Simulation summary

Task: estimate the WC result for perovskite-type Rh3LaB.
Answer: computed energy band gap 0.00 eV
In experiments on it, the band gap is 0 eV (a metal, no gap).

Task: estimate the r²SCAN result for CdZnK2STe2 (space group Cm).
Answer: lattice parameter a 14.30 Å, length of lattice vector b 4.439 Å, c lattice constant 8.236 Å, ρ_calc 4.066 g/cc, mean nearest-neighbor separation 2.696 Å and lattice angle β of the conventional cell 122.0 degrees

Q: What does PET-MAD-S 1.6 (machine-learned potential) give for MoW2Ta2 (space group C2/m)?
A: The lowest q = 0 optical phonon frequency ν_opt (minus sign if imaginary) is 103.3 cm⁻¹.

Q: What does HISS give for CuAsS (space group P-3m1)?
A: The computed energy band gap is 0.00 eV.